First-principles data

Crystal; Symmetry; Case; Method; Remark; Result; measured
Dy4Se3; R-3m; (01-18) facet; r2SCAN+rVV10; -; E_vac − EF 2.89 eV; -
NbBe; Pm-3m; (1 0 0) facet; r2SCAN+rVV10; -; γ_surf 2.55 J m-2; -
Sr2MgSb2; Cmc21; -; r2SCAN+rVV10; -; bulk modulus 35 GPa; -
PdIrO4; P2/m; -; r2SCAN; -; bulk modulus 200 GPa; -
Ca3Ti2O7; Cmc21; Sb on Ti's site; the study of a defect (r2SCAN, against HSE06's band edges); -; defect formation energy for a midgap Fermi level, minimized over the allowed atomic chemical potentials -1.08 eV; -
HoAgSeS; P3m1; (10-12) facet; r2SCAN+rVV10; 4f levels left out; "E_vac − E_CBM (semilocal DFT) 3.30 eV; ionization energy (IE) calculated with a semilocal XC functional 5.53 eV"; -
LiGdCu2Sb2; P3m1; (01-13) facet; r2SCAN; -; γ_surf 0.68 J m-2; -
K3Al2As3; P21/m; -; r2SCAN; -; magnetization M 0.00 Bohr magnetons per atom; -
TiRh2; Pnma; -; r2SCAN; -; "calculated density 9.86 g/cm^3; energy relative to competing phases -3 meV atom⁻¹; energy of cohesion 5.97 eV per atom; electronic DOS g(EF) 0.46 per eV per atom"; -
CuCrO4; Cmcm; -; r2SCAN+U+rVV10; -; "largest atomic magnetic moment 0.73 μ_B; μ_0M_s 0.00 T; energy change from FM to the most stable non-FM ordering -2 meV per magnetic atom"; -
Na2PdS2; Cmc21; -; HSE06; -; "calculated min. direct gap 2.60 eV; calculated SOC-corrected band gap 2.03 eV"; -
Bi7Cu16VO32; C2; -; r2SCAN+U; -; E_form -0.99 eV per atom; -
chalcopyrite AgInS2; -; (1 0 1) facet; HSE06, as a correction to r2SCAN+rVV10; -; "ionization energy (HSE06) 6.30 eV; HSE06 electron affinity of the most stable surface 4.74 eV"; -
MnP2O7; P63/m; -; r2SCAN+U; the magnetic order is undecided; magnetization M 0.30 Bohr magnetons per atom; -
Pd15PtBi4; P4/mmm; -; r2SCAN; -; "modulus of elasticity in shear 43 GPa; elastic modulus (E) 119 GPa"; -
Cu2SnSe2S; Cmc21; (0 1 0) facet; r2SCAN; -; E_vac − EF 5.11 eV; -
Fe7Ni5; Cmmm; H at an interstitial site; r2SCAN; -; "H–host binding energy for a single guest atom -0.18 eV; excess volume of the cell with one added H atom over the pristine cell 2.2 Å³; H-induced change in net cell magnetic moment (one atom added) -0.34 μ_B; loss of net moment upon insertion of a single hydrogen atom 0.34 μ_B"; -
Y2Pd4P3; I-4m2; (114) surface; r2SCAN; -; "DFT-r2SCAN adsorption energy of atomic hydrogen -0.52 eV; DFT-r2SCAN adsorption energy of atomic sulfur -1.694 eV; r2SCAN-calculated ΔΔE_ads(H − S) 1.17 eV"; -
Mn2Ni5Ge; Pbam; (031) surface; r2SCAN; -; γ_surf 1.97 J m-2; -
sinoite (Si2ON2); -; -; HSE06; -; calculated Eg 6.62 eV; -
NaLa8Ag7O16; P-1; (2 1 3) facet; r2SCAN; -; ionisation energy 4.73 eV; -
Pb7ZnGa16Te16Se16; P1; -; PBEsol; -; "calculated density 6.18 g/cm^3; energy relative to competing phases 38 meV atom⁻¹"; -
Th3AsN3; R-3; -; r2SCAN+rVV10; -; "calculated density 8.95 g/cm^3; energy relative to competing phases 23 meV atom⁻¹; energy of cohesion 7.05 eV per atom"; -
Hg3S2F2; I213; -; r2SCAN+rVV10; -; bulk modulus 48 GPa; -
La; P63/mmc; no spin; r2SCAN; -; volume per atom 37.1 Å^3/atom; La (Fm-3m): volume 37.03 Å³/atom (diffraction)
Sm3NS3; Pnma; Al at an interstitial site; a hydrogen-like model (on r2SCAN's band mass); "a hydrogen-like estimate; 4f levels left out"; "HSE06 donor ionization energy 0.02 eV; HSE06 ionization energy of the deepest defect level, measured from the nearer band edge 0.19 eV"; -
BaPbP; P4/nmm; (1 1 0) facet; r2SCAN; -; E_vac − EF 3.37 eV; -
CuPS; Pnma; -; r2SCAN; -; magnetization M 0.00 Bohr magnetons per atom; -
Na3InO3; P21/c; -; HSE06; -; "calculated min. direct gap 3.12 eV; calculated SOC-corrected band gap 3.11 eV"; -
ScPt8; I4/mmm; -; r2SCAN; -; magnetization M 0.00 Bohr magnetons per atom; -
Sc3ZrN3; I-43m; -; r2SCAN; -; "modulus of elasticity in shear 115 GPa; elastic modulus (E) 280 GPa"; -
VCoAl; Cmcm; (0 1 0) facet; r2SCAN; -; γ_surf 2.13 J m-2; -